* cubic thallium tantalum oxide Tl3TaO4 (I-43m): r²SCAN+rVV10 electron effective mass 0.43 mₑ
* cubic rubidium iodide RbI (Pm-3m), in the CsI lattice: PBEsol electron effective mass 0.29 mₑ; vs experiment: unstrained RbI (Fm-3m): electron mass = 0.365 mₑ (the bare band mass, the polaron's being 0.72)
* calcite-type ZnCO3: GLLB-SC electron effective mass 0.71 mₑ
* rhombohedral ZrSiC2 (R3m): PBEsol+SOC electron effective mass 0.49 mₑ
* cubic BN (F-43m), (111)-plane biaxial strain: +1%: RPBE electron effective mass 0.39 mₑ
* NaCl-type SrS, applied [001]–[110] shear of +1.5%: PBE+D3 (remark: doubtful) electron effective mass 0.41 mₑ
* tetragonal Zn2STe (P-4m2): LDA electron effective mass 0.12 mₑ
* wurtzite ZnS, (0001)-plane biaxial strain: +2%: PBEsol+D3(BJ) electron effective mass 0.17 mₑ; vs experiment: unstrained ZnS (P63mc): electron mass = 0.28 m_e (experimental value quoted from Madelung's 1992 compilation)
* tetragonal AlB2N2P (I-4m2), [100] axis strained uniaxially by -1.2%: PBEsol electron effective mass 0.33 mₑ
* rhombohedral ZnSiN2 (R-3m), (0001)-plane biaxial strain: -0.8%: PBEsol electron effective mass 0.43 mₑ
* 3C-SiC (F-43m), [110] axis strained uniaxially by -0.8%: GFN1-xTB (tight binding) (remark: doubtful) electron effective mass 0.43 mₑ; vs experiment: unstrained SiC (3C, F-43m): electron mass = 0.32 m_e (conductivity)
* B3N2P (I-4m2): PBEsol electron effective mass 0.41 mₑ
* MgGeO3 ilmenite: GLLB-SC electron effective mass 0.41 mₑ
* cubic TiSiO4 (F-43m): PBEsol electron effective mass 3.62 mₑ
* zinc oxide ZnO, (0001)-plane biaxial strain: +1%: r²SCAN electron effective mass 0.19 mₑ; vs experiment: unstrained ZnO (P63mc): electron mass = 0.24 m_e (298 K)
* rhombohedral scandium yttrium gallium nitride ScY2GaN4 (R-3m): PBEsol electron effective mass 0.31 mₑ
* cubic CaF2: PBEsol electron effective mass 0.55 mₑ
* orthorhombic indium aluminum nitride InAlN2 (Pmc2_1), in the GaAlN2 lattice: r²SCAN+D3(BJ) electron effective mass 0.27 mₑ
* vacancy-ordered double perovskite Rb2ZrCl6 (Fm-3m), in the Rb2TiCl6 lattice: PBEsol (remark: doubtful) electron effective mass 1.44 mₑ
* cubic diamond (C), (001)-plane biaxial strain: -2%: GLLB-SC electron effective mass 0.39 mₑ; vs experiment: unstrained C (diamond, Fd-3m): electron mass = 0.386 m_e (single crystal, conductivity, time-resolved cyclotron resonance)
* ScAlN2 (R3m): rSCAN (remark: doubtful) electron effective mass 1.90 mₑ
* tetragonal sodium mercury oxide Na2HgO2 (I4/mmm), (001)-plane biaxial strain: -1.5%: PBEsol electron effective mass 0.62 mₑ
* beta-cristobalite SiO2 (I-42d), under biaxial strain of +2% in the (001) plane, other dimensions fixed: PBEsol electron effective mass 0.56 mₑ; vs experiment: SiO2 (amorphous): electron mass = 0.5 m_e (film, tunnelling effective mass, thermally grown thin oxide, Fowler-Nordheim tunnelling)
* rocksalt MgSe, [110] axis strained uniaxially by +3%: PBE electron effective mass 0.29 mₑ